At the LDA level, C5 V4 W1 (space group P$\bar{6}$m2, #187) (keeping the WMo$_4$C$_5$ lattice) shows a net spin moment of 0.0 μ_B/atom.
According to PBEsol, Ni8 Sn1 (space group I4/mmm, #139) (biaxial ε$_∥$ = +3%, (001) plane) has a net spin moment of 0.3 μ_B/atom.
At the PBEsol level, Co2 Fe1 Pb1 (space group Fm$\bar{3}$m, #225) (keeping the FeCo$_2$Ge lattice) shows a net spin moment of 1.2 μ_B/atom.
According to WC, Mn3Si (space group Pm-3n) has a net spin moment of 0.4 μ_B/atom.
According to r²SCAN, Co2 Fe1 Mn1 (space group P4/mmm, #123) has a net spin moment of 2.3 μ_B/atom.
At the PBEsol level, Re2 S5 Se1 Ta1 (space group P3m1, #156) shows a net spin moment of 0.0 μ_B/atom.
According to r²SCAN, Br6 Cu2 Mo1 (space group R$\bar{3}$, #148) (+2.4% biaxial strain parallel to (0001), zero out-of-plane strain) has a net spin moment of 0.2 μ_B/atom.
At the r²SCAN level, Fe3 V1 (space group Pm$\bar{3}$m, #221) (ε_[111] = -0.5%, uniaxial) (remark: doubtful) shows a net spin moment of 1.2 μ_B/atom.
At the LDA level, Ag2 Co3 Cu3 (space group P3m1, #156) shows a net spin moment of 0.6 μ_B/atom.
In the lab, CrTe2 (P-3m1) shows a saturation moment per atom of 0.7 μB (magnetisation). At the rVV10 level, CrTe2 (space group Cmcm) shows a net spin moment of 0.0 μ_B/atom.
According to r²SCAN, Cr1 Ru1 Ta2 (space group Fm$\bar{3}$m, #225) (keeping the Ta$_2$WRu lattice) has a net spin moment of 0.0 μ_B/atom.
According to revTPSS, Ba1 F6 Ru1 (space group R$\bar{3}$m, #166) has a net spin moment of 0.2 μ_B/atom.